At the LDA level, LuScSi in I4/mmm shows a density of states within about 0.2 eV of the Fermi energy of 1.230 states/eV per atom.
According to r2SCAN+SOC, HfCrRuAl in #216 (+2.4% biaxial strain in the (111) plane) has a net magnetization of 0.75 μ_B/atom.
According to HSE06+D3(BJ), C<sub>32</sub>H<sub>26</sub>P<sub>2</sub>O<sub>4</sub> in #2 has an incompressibility of 11 GPa.
At the r²SCAN level, AuAg in #11 (on the lattice of AuIn) shows a calculated E<sub>g</sub> of 0.00 eV.
According to GGA-PBEsol, TiZrCN in #160 (-2.4% uniaxial strain along [1-100], other dimensions held) has a density of states within about 0.2 eV of the Fermi energy of 0.294 states/eV per atom, a mean Fermi velocity ⟨v<sub>F</sub>⟩ of 6.747 10⁵ m/s, a strain energy of 10.20 meV atom⁻¹ and a uniaxial stress (tension positive) of -12.64 GPa.
According to GGA-PBEsol, CaIr<sub>2</sub>In<sub>2</sub> in #139 (started as Fmmm) has a cell volume per atom of 21.2 Å³/atom.
At the OFR2 level, Mg<sub>2</sub>Hg<sub>2</sub>ZnTe<sub>5</sub> in #119 shows an orientationally averaged effective hole mass (harmonic average) of 0.227 m_e.
According to GGA-PBEsol, Mn<sub>3</sub>Co<sub>4</sub> in #139 has a density of states within about 0.2 eV of the Fermi energy of 1.178 states/eV per atom, a spin polarization ratio near the Fermi energy of 29.53 % and a maximum spin magnetic moment on a single atom of 2.731 Bohr magnetons.
At the r2SCAN+rVV10 level, C<sub>6</sub>H<sub>8</sub>N<sub>2</sub>O<sub>2</sub> in #14 (at 4 GPa) shows a cell volume per atom of 7.2 Å³/atom. In experiments on C6H8N2O2 (P21/c) at ambient pressure, the volume is 9.31 Å³/atom (293 K, diffraction).
According to SOGGA, InGa3As3Sb in P3m1 (remark: without LO-TO splitting) has a maximum zone-center phonon frequency (no LO-TO splitting) of 258 cm-1.
At the r²SCAN level, Ga3Al3Sb2PAs3 in Cm (+1.5% uniaxial strain along [100]) shows a calculated E<sub>g</sub>^dir of 1.494 eV.
According to GGA-PBEsol, Al5PSb4 in I-4 has a cell volume per atom of 27.3 Å³/atom.
According to r²SCAN, Sr<sub>3</sub>Pd in #182 has a ρ of 3.540 g/cm^3, an average nearest-neighbor distance ⟨d<sub>NN</sub>⟩ of 3.043 Å, a unit-cell edge length a of 7.458 Å, a lattice parameter c of 7.192 Å and an average distance from the Pd site to its 6 nearest neighbors of 3.043 Å.
At the rVV10 level, C<sub>5</sub>H<sub>13</sub>N<sub>3</sub>O<sub>3</sub> in #2 (remark: doubtful: the cell isn't fully relaxed) shows an electron effective mass of 8.55 m_e.
According to DD-PBE0, BaZrO<sub>3</sub> in #140 (+2.25% shear strain between [110] and [001]) has a calculated E<sub>g</sub>^dir of 4.970 eV. Experiment gives unstrained BaZrO3 (cubic perovskite, Pm-3m) a smallest direct gap of 4.89 eV (UV-visible transmittance).
At the PET-MAD-S 1.6 (machine-learned potential) level, Ta<sub>2</sub>TiNb<sub>12</sub> in #87 (-2.25% uniaxial strain along [001]) shows a cell volume per atom of 18.1 Å³/atom.